crystal	symmetry	observed	functional	cell volume per atom [A^3/atom]
Ac2FeAlO6	P4/mbm	-	r²SCAN+U	12.1
Sr2TiMoO6	I4/m, No. 87	-	r²SCAN+U	12.4
ThTeSe2	P2_1/m, No. 11	-	r²SCAN+rVV10	30.8
KPt2As2	P21/m	-	r2SCAN meta-GGA	20.3
RbHfNF2	I4/mmm, No. 139	-	DFT (PBE)	16.4
BaCaRhH5	P4/nmm, No. 129	-	r2SCAN meta-GGA	13.9
tetragonal thallium monoselenide	-	volume = 28.02 Å³/atom (diffraction)	DFT (PBE)	30.4
CsCr5Se8	C2/m	-	DFT (PBE)	22.4
YZrCu2Al	P42/mnm	-	r2SCAN meta-GGA	18.4
Rh2Be15Ga2	P-6m2, No. 187	-	DFT (PBE)	9.3
Ti4P3	I-43d	volume = 14.65 Å³/atom (diffraction)	DFT (PBE)	14.6
Th2MoO4(PO4)2	C2/c, No. 15	-	r²SCAN+U	20.1
U3BiN	Pm-3m, No. 221	-	r²SCAN+rVV10	22.7
NaLiTiO3	C2, No. 5	-	HSE06 hybrid DFT	10.1
La5Mn4Si4H6	I4/mmm, No. 139	-	r2SCAN meta-GGA	17.0
MoBe2	Fd-3m, No. 227	-	r2SCAN meta-GGA	10.4
Zr6Ta3Mo2C9	I4/mmm	-	r2SCAN meta-GGA	13.0
CsIrSe2	R-3m	-	r²SCAN+rVV10	25.0
Li5Sr8In3	Pm-3m, No. 221	-	r2SCAN meta-GGA	35.4
AlB2-type chromium diboride	-	volume = 7.82 Å³/atom (diffraction)	r2SCAN meta-GGA	7.8
KLaTiReO6	P4_2/mmc, No. 131	-	r2SCAN meta-GGA	12.2
TbPd4Cd3	Im-3m, No. 229	-	r2SCAN meta-GGA	17.9
K2Ag2ZrTe4	C222, No. 21	-	HSE06 hybrid DFT	34.6
SrCuSi2O6	P-1	-	r2SCAN meta-GGA	13.5